First-principles data

In the lab, Ta2AlC (211 MAX phase, P63/mmc) at ambient pressure shows a band gap of 0 eV (a metal, no gap). HSEsol predicts that Ta2AlC in P63/mmc, #194 (at 15 GPa) has a theoretical band gap E_g of 0.00 eV.

HSE06 gives BaSrTi2Sn4O12 in I4mm, #107 (+2% biaxial strain in the (001) plane) a theoretical band gap E_g of 2.52 eV.

r²SCAN gives Hg3SeTe2 in I-4m2 (at 2 GPa) a lowest zone-center optical phonon frequency (negative if imaginary) of 10.01 cm⁻¹.

r²SCAN-L gives ZrMnPt2 in I-4m2 (spins parallel) a volume per atom of 16.5 Å³/atom.

When NiTiO3 (R-3) is measured, the ordered moment is 2.25 μB (powder, for Ni, neutron diffraction). r²SCAN predicts that nickel(II) titanate in R32, #155 (R32 order with 75% unlike pairs) has a maximum local spin moment of 1.636 μB and a total energy minus that of the R-3 configuration in which 25% of pairs are unlike of 37.64 meV per atom.

OFR2 gives Ba2Y2Sn2O in I4/mmm, #139 a R(589 nm) of 43.60 %, a n(589 nm) of 3.034, an optical extinction coefficient at a wavelength of 589 nm of 2.290, a n(193 nm) of 1.050 and an optical extinction coefficient at a wavelength of 193 nm of 1.929.

r²SCAN gives Ti3VC2P2 in P-3m1, #164 (+1.2% uniaxial strain along [0001]) a D(E) averaged from about 0.4 eV below to about 0.4 eV above E_F of 0.434 states/eV per atom, a total energy per atom referenced to zero strain of 1.701 meV per atom and a uniaxial normal stress (compression negative) of 3.585 GPa.

r²SCAN gives Pb2Te2Se in Cmcm, #63 (remark: doubtful: it relaxed to a cell whose proportions differ from the given one's by over 8%) a D(E) averaged from about 0.2 eV below to about 0.2 eV above E_F of 0.584 states/eV per atom.

PBEsol gives ilmenite-type zinc metasilicate (+3.6% uniaxial strain along [0001]) (remark: doubtful) a m_h* (harmonic average over directions) of 1.743 m_0.

HSE06 gives In2CuSn in Fm-3m, #225 (at 4 GPa) a theoretical band gap E_g of 0.00 eV.

B1WC gives Zr2N2BrI in Pmm2, #25 a theoretical band gap E_g of 2.37 eV.

optPBE-vdW predicts that ZrCo3Ge4 in Pm, #6 has a D(E) averaged from about 0.2 eV below to about 0.2 eV above E_F of 0.637 states/eV per atom.

HSE06 predicts that NaNbWO6 in P-421m, #113 (+1% biaxial strain in the (001) plane) has a cell length a of 4.785 angstrom, a length of lattice vector c of 9.887 angstrom, a mass density of 5.805 g cm⁻³, an average nearest-neighbor distance of 1.911 angstrom, a min. Nb–1NN distance of 1.888 angstrom and a largest Nb–ligand distance in the first coordination shell of 2.059 angstrom.

sX-LDA gives SrCaAl2O5 in Cm, #8 a theoretical E_g (direct) of 4.611 eV and an optical transition energy (median) of 11.56 eV.

PBEsol gives Zr3TiC2Pb2 in P3m1, #156 a volume per atom of 17.4 Å³/atom.

HSE06 predicts that Pd2Se3 in R-3m, #166 (remark: doubtful: it includes the strain energy of another functional's geometry) has a formation energy per atom of -0.25 eV/atom.

r²SCAN gives SrPdPb3 in I4mm, #107 a C44 of 4.60 GPa and a Poisson's ratio from the Hill-averaged bulk and shear moduli of 0.453.

vdW-DF-C09 gives Rb3NbO4 in I-42m, #121 (+1.5% biaxial strain in the (100) plane) a volume per atom of 24.0 Å³/atom.

GLLB-SC gives FeSi2 in Cmce (-2% biaxial strain in the (010) plane) an effective mass of electrons of 3.51 m_0.

PET-OMat-S (machine-learned potential) predicts that Zr8Fe2InGa5 in I4/mmm, #139 (remark: doubtful: it relaxed to a cell whose proportions differ from the given one's by over 8%) has a volume per atom of 18.8 Å³/atom.

BLYP gives Mn2SbN in P-6m2, #187 (remark: not the ground state) a magnetization M of 1.50 Bohr magnetons per atom.

r²SCAN gives HfSi3C2Ge2 in P-4m2 a formation energy per atom of 0.06 eV/atom.

TPSS predicts that SiSn in P63mc, #186 has a volume per atom of 27.7 Å³/atom.

PBEsol gives HgZnSeTe in Pmn21, #31 (+0.5% uniaxial strain along [100]) a D(E) averaged from about 0.2 eV below to about 0.2 eV above E_F of 0.020 states/eV per atom, a total energy per atom referenced to zero strain of 0.090 meV per atom and a uniaxial normal stress (compression negative) of 0.243 GPa.